DFT results

Crystal, Space group, System, experiment, Functional, Remark, Result
chalcopyrite CuBS₂, -, -1% uniaxial strain along [110], -, PBEsol, -, "energy relative to the unstrained cell 0.845 meV/atom; uniaxial stress, positive in tension -1.980 GPa"
CsLi2AsBr6, R-3, -, -, GAM, -, mean electron mass 0.85 electron masses
cubic HfPdGe, "F4̄3m, no. 216", -, -, LDA, -, mean electron mass 0.62 electron masses
FeB-type TiSi, "Pnma, no. 62", -1% biaxial strain in the (001) plane, -, PBEsol, -, electron-phonon coupling constant λ 0.113; electrons' mean free path at 300 K 16.26 nm
VRuAgZn, F-43m, on the lattice of VRuRhZn, -, PBEsol, -, net moment 0.20 μB per atom
TiPtFeAl, I-4m2, -, -, PET-OMat-S (machine-learned potential), -, volume 13.9 Å³ per atom
ceria (CeO2), Fm-3m, +1.6% uniaxial strain along [110], "unstrained CeO2 (cubic fluorite, Fm-3m): highest zone-centre phonon = 462 cm⁻¹ (powder, Raman spectroscopy)", r2SCAN, without LO-TO splitting, top optical phonon 438 cm⁻¹
Mg3Mn3Se4Te2, P3m1, +1% biaxial strain in the (0001) plane, -, r2SCAN, not the ground state, volume 28.5 Å³ per atom
cubic RuCuZnSn, "F4̄3m, no. 216", -, -, PBEsol, "doubtful: differences from other cells or methods may come from unequal k-meshes, smearings or other settings", lowest optical phonon at the zone centre (negative if imaginary) 118.7 cm⁻¹
hexagonal TaPdGe, "P6₃mc, no. 186", -, -, r2SCAN, -, "resistivity times mean free path, ρλ (along c) 11.78 10⁻¹⁶ Ω m²"
orthorhombic W₄C₃, "Cmmm, no. 65", -, -, PET-MAD-S 1.6 (machine-learned potential), -, volume 11.1 Å³ per atom
monoclinic Na₂HgSiS₃Te, "Cm, no. 8", -, -, PBEsol, -, hole mass (harmonic mean over directions) 0.931 m_e; shear modulus (Hill average) 11.08 GPa; Young's modulus (Hill average) 29.74 GPa; Poisson's ratio (Hill average) 0.342; longitudinal speed of sound in a polycrystal 3.330 km/s
cubic HfNbCr₄, "F4̄3m, no. 216", -, -, HSE06, -, calculated band gap 0.00 eV
tetragonal Mo₂Si, "P4/nmm, no. 129", -, -, LDA, -, volume 14.5 Å³ per atom
hexagonal VSe, "P6₃/mmc, no. 194", "-2.4% biaxial strain in the (0001) plane, other dimensions held", -, HSE06, not the ground state, "largest spin moment on one atom 2.710 μB; energy relative to the unstrained cell 13.94 meV/atom; mean in-plane stress, positive in tension -5.039 GPa"
tetragonal Cr₄In, "I4/m, no. 87", -, -, HSE06, -, calculated band gap 0.00 eV
rhombohedral Cd₂In₂O₅, "R3m, no. 160", -, -, LDA, doubtful: the gap is so narrow that the bands may be crossed or inverted, calculated smallest direct gap 0.076 eV
monoclinic AlPt₂Si₂, "C2/m, no. 12", -, -, PBEsol, without LO-TO splitting, top optical phonon 473 cm⁻¹
GeSiS4, I-4, -, -, HSE06, -, calculated band gap 3.71 eV
tetragonal TiTaW₂Mo₄, "P4/mmm, no. 123", -, -, r2SCAN, -, resistivity at 300 K 5.1 μΩ cm
cubic CsCaIrH₆, "F4̄3m, no. 216", -, -, r2SCAN, without LO-TO splitting, top optical phonon 2017 cm⁻¹
tetragonal Ag₆S₂Se, "I4/mmm, no. 139", -, -, HSE06, -, energy of formation -0.11 eV per atom
orthorhombic Sc₆AlN₇, "Immm, no. 71", "+1.6% biaxial strain in the (001) plane, other dimensions held", -, r2SCAN, without LO-TO splitting, top optical phonon 693 cm⁻¹
tetragonal ordered Ba₀.₂₅Sr₀.₇₅S, "P4/mmm, no. 123", -, -, r2SCAN, -, volume 29.1 Å³ per atom
Cd4PbSTe4, R3m, -, -, HSE06, -, mean electron mass 0.24 electron masses
monoclinic In₄Ga₂AlAsSb₆, "Cm, no. 8", -, -, PET-MAD-S 1.6 (machine-learned potential), -, bulk modulus 47 GPa
monoclinic CsKAgSb, "P2₁/m, no. 11", -3.6% biaxial strain in the (001) plane, -, BEEF-vdW, -, calculated band gap 1.10 eV
CsCaP, P4/nmm, at 2 GPa, -, r2SCAN, -, change in volume -6.845 %
trigonal ordered Ti₀.₂₅Zr₀.₇₅S₀.₂₅Se₁.₇₅, "P3m1, no. 156", -, -, TASK, -, calculated smallest direct gap 0.646 eV
orthorhombic TiNiAl₂, "Cmcm, no. 63", -, -, r2SCAN, without LO-TO splitting, top optical phonon 422 cm⁻¹
BiGaSb2S6, R3m, on the lattice of BiInSb2S6, -, HSE06+D3(BJ), -, calculated band gap 0.94 eV
GaAlO3, R3m, at 0.5 GPa, -, rev-vdW-DF2, -, lowest optical phonon at the zone centre (negative if imaginary) 116.4 cm⁻¹; mean lattice thermal conductivity at 300 K 5.717 W/(m K); lattice thermal conductivity across the c axis at 300 K 6.840 W/(m K); lattice thermal conductivity along the c axis at 300 K 3.470 W/(m K); mean lattice thermal conductivity at 300 K with a single isotope of each element 5.731 W/(m K)